Formula  Space group  Case  Method  Remark  Result  observed
orthorhombic barium calcium antimonide (BaCa2Sb2)  Cmc21  -  DFT (PBE)  -  calculated direct gap Eg,dir 0.600 eV  -
trigonal Cd8S3Te5  P3m1  -  DFT (LDA)  -  calculated band gap 0.0 eV  -
rhombohedral gallium aluminum oxide (Ga3AlO6)  R3  +3% biaxial strain in the (0001) plane  DFT (LDA)  -  calculated band gap 2.4 eV  Al0.5Ga1.5O3 (alloy, monoclinic beta, C2/m): band gap = 5.15 eV (film, XPS energy loss onset)
Y2CdP2Br2  R3m  +1.5% biaxial strain in the (0001) plane, other dimensions held  hybrid DFT (HSE06)  -  calculated band gap 1.2 eV  -
NiPS3  C2/m  -1% biaxial strain in the (001) plane  SCAN  -  calculated direct gap Eg,dir 1.827 eV  unstrained NiPS3 (monoclinic, C2/m): band gap = 1.6 eV (approximate)
monoclinic tin platinum telluride (SnPtTe4)  P2/m  +2.4% uniaxial strain along [010]  DFT (PBEsol)  -  lattice constant a 5.333 Å; unit-cell edge length b 4.229 Å; length of lattice vector c 7.219 Å; density 8.406 g cm⁻³; mean NN distance 2.765 Å; minimum first-shell coordination distance d_min of Te 2.714 Å  -
orthorhombic intermetallic InSn  Cmme  -4.5% biaxial strain in the (100) plane  DFT (PBE)  -  maximum first-shell bond length around indium 3.572 Å; relative change in the (100) interplanar spacing 8.993 %  -
orthorhombic tantalum iron phosphide (TaFeP)  Pnma  -  DFT (PBE)  -  mean atomic volume 13 Å^3/atom  -
Ga2AlN3  P63mc  -  DFT (PBEsol)  -  relative energy vs. the P3m1 ordering with 33% heteroatomic pairs 0.031 meV per atom  -
orthorhombic AuInAsCl  Pmn21  -  PBE+D3(BJ)  -  density 7.577 g cm⁻³; mean NN distance 2.506 Å; lattice constant a 4.053 Å; unit-cell edge length b 9.166 Å; length of lattice vector c 4.981 Å; average distance from the As site to its 4 nearest neighbors 2.647 Å  -
hexagonal intermetallic Co4InGa  P-6m2  -  DFT (LDA)  doubtful  net magnetic moment μ 0.5 Bohr magnetons per atom  -
orthorhombic hafnium tantalum germanide (HfTa2Ge6)  C222  -2% biaxial strain in the (100) plane  DFT (PBEsol)  -  mean atomic volume 16 Å^3/atom  -
BAs  -  sheet  RPBE  -  conduction band minimum below the vacuum level 4.1 eV  -
cobalt(II) chloride  -  two-dimensional (2D) nanosheet, +2% uniaxial strain in its plane, at right angles to a shortest lattice vector, other dimensions held  PBE+U  -  net magnetic moment μ 1.0 Bohr magnetons per atom  -
K4AgAuSbP  Cm  -  SevenNet-0 (machine-learned potential)  without LO-TO splitting  maximum zone-center phonon frequency (no LO-TO splitting) 303 cm-1  -
rhombohedral AlB5N6  R32  -  PBE0@PBE  -  calculated band gap 5.9 eV  -
4H-silicon carbide  -  -  PBE0@PBE  -  calculated band gap 3.8 eV  band gap = 3.27 eV (4H)
orthorhombic GeSi2O6  C222  +0.8% biaxial strain in the (010) plane  rigid-ion Morse (force field)  -  elastic strain energy 1.072 meV per atom; avg. in-plane stress (+ = tension) 1.448 GPa  -
tetragonal zinc tin oxide (ZnSnO2)  P4mm  -  DFT (LDA)  -  calculated band gap 1.4 eV  -
NaSn3  Pm-3m  -  DFT (LDA)  -  mean atomic volume 25 Å^3/atom  -
tetragonal intermetallic Al2MnCo  P4/mmm  -  PET-OMat-S (machine-learned potential)  -  mean atomic volume 12 Å^3/atom  -
NiCdZn2  P4/mmm  -  revTPSS  doubtful  avg. Fermi velocity vF 6.728 10⁵ m/s  -
tetragonal intermetallic CuSn4  I4/mmm  -  DFT (PBE)  -  calculated band gap 0.0 eV  -
orthorhombic aluminum scandium nitride (Al2Sc3N5)  Immm  -  DFT (PBE)  doubtful  electron band mass 0.35 mₑ  -